CuO2 in Fd-3m, at 8 GPa by PBE → atomic volume 11 Å³/atom; vs experiment: CuO2 (Fmmm) at ambient pressure: volume = 18.93 Å³/atom (diffraction)
AlInO₃ in R32 by HSE06 → computed Eg (direct) 4.542 eV
rock-salt caesium chloride in Fm3̄m by PBEsol (remark: without LO-TO splitting) → maximum zone-center phonon frequency (no LO-TO splitting) 98 cm-1; vs experiment: CsCl (Pm-3m): highest zone-centre phonon = 101 cm⁻¹ (film, far-infrared transmission)
MoFe₂Al in I4/mmm by PET-OMat-S (machine-learned potential) → atomic volume 12 Å³/atom
Ca₂TiPbO₆ in P4/mmm by HSEsol → computed Eg (direct) 2.575 eV
NaCu₃OS in R3m by MACE-MPA-0 (machine-learned potential) → atomic volume 19 Å³/atom
Rb₂WCl₃I₃ in R3m by SevenNet-0 (machine-learned potential) → atomic volume 39 Å³/atom
wurtzite indium(III) arsenide, at 3 gigapascals by HSE06 → computed Eg (direct) 0.494 eV; vs experiment: InAs (wurtzite, P63mc): band gap = 0.48 eV (nanostructure, 10 K, polarized photocurrent spectroscopy)
2H-carborundum, uniaxial [0001] strain of -1.5% by rSCAN → mh* (harmonic average over directions) 0.584 mₑ; vs experiment: unstrained SiC (4H, P63mc): hole mass = 1 m_e (300 K)
Ge₂SiN₄ in P2₁/m, uniaxial [001] strain of +1% by PBE → atomic volume 12 Å³/atom
CdCl2-type cobalt dichloride, uniaxial [112̄0] strain of -0.8% by rVV10 (remark: without LO-TO splitting) → maximum zone-center phonon frequency (no LO-TO splitting) 249 cm-1
ZrO₂ (zirconium oxide) in Pnma by r2SCAN (remark: doubtful: it includes the strain energy of another functional's geometry) → formation energy -3.6 eV atom⁻¹; vs experiment: ZrO2 (P21/c): formation enthalpy = -1101 kJ/mol (at 298.15 K)
AuAlO2 in P4/mmm by LDA (remark: doubtful: it includes the strain energy of another functional's geometry) → formation energy -1.3 eV atom⁻¹
LiNbO3 in C2/m, -2.25% biaxial strain in the (010) plane by HSE06@PBE → computed Eg (direct) 5.554 eV; vs experiment: unstrained LiNbO3 (R3c): smallest direct gap = 3.9 eV (single crystal, 298 K, direct transition)
CdMnTi2O6 in R-3, R-3 order with 0% unlike pairs by PBE (remark: not the ground state) → formation energy -2.3 eV atom⁻¹
In₂AsSb in P4̄m2 by PBE (remark: doubtful) → isotropic shear modulus μ (Hill approximation) 18.68 GPa, Young's modulus (Voigt–Reuss–Hill average) 48.81 GPa, elastic constant C11 66.06 GPa, elastic constant C12 28.51 GPa, elastic constant C13 32.10 GPa, elastic constant C33 60.85 GPa
Nb₅MoC₃N₃ in P3m1 by SevenNet-l3i5 (machine-learned potential) → compression modulus 277 GPa
beta-trisilicon tetranitride by WC → computed VBM–CBM gap 4.2 eV; vs experiment: Si3N4 (amorphous): band gap = 5.0 eV (stoichiometric)
BaNa₂S₂ in P3̄m1 by LDA → mh* (harmonic average over directions) 0.916 mₑ, isotropic shear modulus μ (Hill approximation) 23.38 GPa, Young's modulus (Voigt–Reuss–Hill average) 59.27 GPa, elastic constant C11 72.58 GPa, elastic constant C12 25.99 GPa
Ni₄Zn in R3̄m, uniaxial [0001] strain of -0.8% by PBE → computed VBM–CBM gap 0.0 eV
KNbO3 in Amm2, started as Pm by BLYP (remark: doubtful: it includes the strain energy of another functional's geometry) → energy relative to the P4mm phase -2.11 meV per atom
Bi₂RuFeO₆ in R3, uniaxial [0001] strain of +1.6% by r2SCAN → computed VBM–CBM gap 0.0 eV
CoPd in P-3m1 by PBE → density of states within about 0.2 eV of the Fermi energy 1.220 states/eV per atom, spin polarization near the Fermi level -59.56 %, largest single-site spin moment (m_max) 1.886 μB; vs experiment: CoPd (phase not stated): ordered moment = 1.97 μB (for Co, neutron diffraction)
BaCaZr₂O₆ in Amm2, in the BaSrZr₂O₆ lattice by LDA (remark: doubtful) → mh* (harmonic average over directions) 1.820 mₑ
Al₃NPAs in P3m1, uniaxial [0001] strain of +1.5% by PBE → atomic volume 18 Å³/atom
VSnSe₄ in P3̄m1, uniaxial [112̄0] strain of +1.5% by HSE06 → largest single-site spin moment (m_max) 1.521 μB
PtIrGeSi in Pmn2₁, uniaxial [010] strain of +1% by PBEsol → atomic volume 15 Å³/atom
MgZnSeTe in R3m by PBEsol → mh* (harmonic average over directions) 0.248 mₑ, isotropic shear modulus μ (Hill approximation) 18.26 GPa, Young's modulus (Voigt–Reuss–Hill average) 48.67 GPa, elastic constant C11 81.09 GPa, elastic constant C12 37.04 GPa
CrTaS2Se2 in P3m1, +0.75% biaxial strain in the (0001) plane by rev-vdW-DF2 → density of states within about 0.2 eV of the Fermi energy 0.543 states/eV per atom, E(ε) − E(0) 1.403 meV per atom, average in-plane stress (tensile positive) 1.602 GPa
YBi₂O₄Cl in P4/mmm, uniaxial [001] strain of +1.5% by PBE → lowest zone-center optical phonon frequency (negative if imaginary) 52.41 cm-1, mean clamped-ion dielectric constant 5.417, mean long-wavelength refractive index 2.328
HfGeSi₂O₈ in I4̄m2 by LDA → mh* (harmonic average over directions) 2.083 mₑ
RhCo in R3̄m by revPBE → density of states within about 0.4 eV of the Fermi energy 1.449 states/eV per atom, largest single-site spin moment (m_max) 1.843 μB